DFT results

formula  symmetry  method  remark  result  expt.
ordered YOBr0.5Cl0.5  R3m  G0W0 with the Bethe-Salpeter equation (from r2SCAN)  estimated for the indirect exciton, with the direct one at 5.95 eV  calculated G0W0+BSE optical gap 5.57 eV  -
NaGaSeS  Cc  G0W0 with the Wannier-Mott model (from r2SCAN)  with the binding by the Wannier-Mott model  calculated G0W0+BSE optical gap 3.79 eV  -
α-ZrNCl  Pmmn  G0W0 with the Bethe-Salpeter equation (from r2SCAN)  -  calculated G0W0+BSE optical gap 2.80 eV; lowest direct exciton energy (G0W0+BSE) 2.80 eV; calculated exciton binding energy included in the optical gap 0.35 eV  ZrNCl (R-3m): band gap 2.5 eV
MoSi2N4  P6_3/mmc  G0W0 with the Wannier-Mott model (from r2SCAN)  with the Wannier-Mott model standing in for that equation, estimated for the indirect exciton, with the direct one at 2.59 eV  calculated G0W0+BSE optical gap 2.20 eV  MoSi2N4 (P-6m2): band gap 1.94 eV (film, 2D layer grown by CVD)
Ca2NCl  R-3m  G0W0 with the Bethe-Salpeter equation (from r2SCAN)  -  calculated G0W0+BSE optical gap 3.61 eV; lowest direct exciton energy (G0W0+BSE) 3.62 eV; calculated exciton binding energy included in the optical gap 0.58 eV  -
CsScS2  I-42d  G0W0 with the Bethe-Salpeter equation (from r2SCAN)  -  calculated G0W0+BSE optical gap 4.09 eV; lowest direct exciton energy (G0W0+BSE) 4.09 eV; calculated exciton binding energy included in the optical gap 0.81 eV  -
wurtzite ZnSe  P6_3mc  G0W0 with the Wannier-Mott model (from r2SCAN)  with the Wannier-Mott model standing in for that equation  calculated G0W0+BSE optical gap 2.74 eV  band gap 2.8 eV (wurtzite, 0 K, direct)
KAsO3  Pbcn  G0W0 with the Bethe-Salpeter equation (from r2SCAN)  -  calculated G0W0+BSE optical gap 5.44 eV; lowest direct exciton energy (G0W0+BSE) 5.44 eV; calculated exciton binding energy included in the optical gap 1.38 eV  -
RbSnCl3  Pnma  G0W0 with the Wannier-Mott model (from r2SCAN)  with the binding by the Wannier-Mott model  calculated G0W0+BSE optical gap 2.87 eV  -
ilmenite NaBiO3  R-3  G0W0 with the Bethe-Salpeter equation (from r2SCAN)  estimated for the indirect exciton, with the direct one at 2.72 eV  calculated G0W0+BSE optical gap 2.57 eV  band gap 2.53 eV
Na2LiPO4  Pc  G0W0 with the Bethe-Salpeter equation (from r2SCAN)  estimated for the indirect exciton, with the direct one at 7.28 eV  calculated G0W0+BSE optical gap 7.16 eV  -
KLi2P  Fm-3m  G0W0 with the Wannier-Mott model (from r2SCAN)  with the Wannier-Mott model standing in for that equation, estimated for the indirect exciton, with the direct one at 3.51 eV  calculated G0W0+BSE optical gap 3.39 eV  -
TiP2O6  R-3  G0W0 with the Bethe-Salpeter equation (from r2SCAN)  -  calculated G0W0+BSE optical gap 4.09 eV; lowest direct exciton energy (G0W0+BSE) 4.13 eV; calculated exciton binding energy included in the optical gap 0.61 eV  -
Cs5NaSe3  Amm2  G0W0 with the Bethe-Salpeter equation (from r2SCAN)  -  calculated G0W0+BSE optical gap 3.37 eV; lowest direct exciton energy (G0W0+BSE) 3.37 eV; calculated exciton binding energy included in the optical gap 0.31 eV  -
CsPH2  Amm2  G0W0 with the Bethe-Salpeter equation (from r2SCAN)  estimated for the indirect exciton, with the direct one at 3.50 eV  calculated G0W0+BSE optical gap 3.19 eV  -
CaLu2O4  Fd-3m  G0W0 with the Bethe-Salpeter equation (from r2SCAN)  estimated for the indirect exciton, with the direct one at 5.62 eV  calculated G0W0+BSE optical gap 5.48 eV  -
alpha-quartz SiO2  P3121  G0W0 with the Bethe-Salpeter equation (from r2SCAN)  estimated for the indirect exciton, with the direct one at 8.87 eV  calculated G0W0+BSE optical gap 8.56 eV  band gap 9.0 eV (quartz, approximate)
Sc4(SO3)(SO4)5  P1  G0W0 with the Bethe-Salpeter equation (from r2SCAN)  -  calculated G0W0+BSE optical gap 5.88 eV; lowest direct exciton energy (G0W0+BSE) 5.90 eV; calculated exciton binding energy included in the optical gap 1.60 eV  -
MgSiF6  I4/m  G0W0 with the Bethe-Salpeter equation (from r2SCAN)  -  calculated G0W0+BSE optical gap 11.49 eV; lowest direct exciton energy (G0W0+BSE) 11.49 eV; calculated exciton binding energy included in the optical gap 1.89 eV  -
LiF  Fm-3m  G0W0 with the Bethe-Salpeter equation (from r2SCAN)  -  calculated G0W0+BSE optical gap 12.71 eV; lowest direct exciton energy (G0W0+BSE) 12.71 eV; calculated exciton binding energy included in the optical gap 2.12 eV  band gap 13.6 eV (direct, at zone centre)
Ga5Al(BO3)6  P-1  G0W0 with the Bethe-Salpeter equation (from r2SCAN)  -  calculated G0W0+BSE optical gap 7.04 eV  -
Sr(SCN)2  C2/c  G0W0 with the Bethe-Salpeter equation (from r2SCAN)  -  calculated G0W0+BSE optical gap 4.82 eV; lowest direct exciton energy (G0W0+BSE) 4.90 eV; calculated exciton binding energy included in the optical gap 1.77 eV  -
LiSiBO4  I-4  G0W0 with the Bethe-Salpeter equation (from r2SCAN)  estimated for the indirect exciton, with the direct one at 9.60 eV  calculated G0W0+BSE optical gap 9.05 eV  -
Tl3BSe3  P2_1/m  G0W0 with the Wannier-Mott model (from r2SCAN)  estimated for the indirect exciton, with the direct one at 2.13 eV, and with the binding by the Wannier-Mott model  calculated G0W0+BSE optical gap 1.89 eV  -
normal spinel Mg2TiO4  -  G0W0 with the Bethe-Salpeter equation (from r2SCAN)  -  calculated G0W0+BSE optical gap 5.51 eV; lowest direct exciton energy (G0W0+BSE) 5.51 eV; calculated exciton binding energy included in the optical gap 1.88 eV  -
AlPO4  C2  G0W0 with the Bethe-Salpeter equation (from r2SCAN)  -  calculated G0W0+BSE optical gap 8.15 eV; lowest direct exciton energy (G0W0+BSE) 8.19 eV; calculated exciton binding energy included in the optical gap 1.50 eV  AlPO4 (phase not stated): optical gap 8.1 eV
H2SiO2  Im-3  G0W0 with the Bethe-Salpeter equation (from r2SCAN)  -  calculated G0W0+BSE optical gap 9.04 eV; lowest direct exciton energy (G0W0+BSE) 9.04 eV; calculated exciton binding energy included in the optical gap 1.72 eV  -
ZnNH  Cc  G0W0 with the Wannier-Mott model (from r2SCAN)  with the binding by the Wannier-Mott model  calculated G0W0+BSE optical gap 2.41 eV  -
Ba4Se3Cl2  R-3m  G0W0 with the Bethe-Salpeter equation (from r2SCAN)  estimated for the indirect exciton, with the direct one at 3.88 eV  calculated G0W0+BSE optical gap 3.65 eV  -
ordered Li2Zr0.5Ti0.5O3  P2/c  G0W0 with the Bethe-Salpeter equation (from r2SCAN)  -  calculated G0W0+BSE optical gap 4.26 eV; lowest direct exciton energy (G0W0+BSE) 4.26 eV; calculated exciton binding energy included in the optical gap 0.74 eV  -
Sc4(SO4)5(S2O3)  P1  G0W0 with the Bethe-Salpeter equation (from r2SCAN)  -  calculated G0W0+BSE optical gap 4.67 eV; lowest direct exciton energy (G0W0+BSE) 4.68 eV; calculated exciton binding energy included in the optical gap 2.03 eV  -
LaNb2VO6  Amm2  G0W0 with the Wannier-Mott model (from r2SCAN)  estimated for the indirect exciton, with the direct one at 1.63 eV, and with the binding by the Wannier-Mott model  calculated G0W0+BSE optical gap 1.48 eV  -